Simulation summary

Crystal  Space group  System  experiment  Theory  Cell volume per atom [Å^3/atom]
palladium sulfide (Pd3S2)  #155  -  -  r2SCAN  17.2
low-temperature trivanadium pentoxide  -  -  volume 10.24 Å³/atom (diffraction)  r2SCAN+U  10.3
potassium gallium sulfate (KGa(SO4)2)  #12  -  -  r2SCAN  13.3
Ca3Bi4  Cmcm  -  -  r2SCAN+rVV10  31.9
TbNaSi2O6  #2  -  -  r2SCAN  14.1
calcium cadmium zinc oxide (Ca7CdZn8O16)  #8  -  -  r2SCANh  11.8
BaGeN2  #61  -  -  r2SCAN  15.8
scandium magnesium rhodium silicide (ScMg32Rh31Si32)  #8  spin-paired calculation  -  r2SCAN  15.4
chromium titanium niobium oxide (CrTiNbO6)  #102  -  -  r2SCAN+U+rVV10  10.7
indium aluminum phosphide (InAlP2)  #115  -  -  r2SCANh  22.8
α-gallium germanium telluride  -  -  -  HSE06+D3  26.5
scandium gallium oxide (Sc3GaO6)  #148  -  -  r2SCAN  11.4
SrPtIn4 intermetallic  #63  -  -  r2SCAN  24.6
cesium dichloroiodate (CsICl2)  #166  -  volume 35.27 Å³/atom (diffraction)  r2SCAN+rVV10  34.4
cobalt tin arsenide (CoSnAs)  #31  -  -  r2SCAN+rVV10  17.4
CrSi15C8N32  #1  -  -  r2SCAN  13.1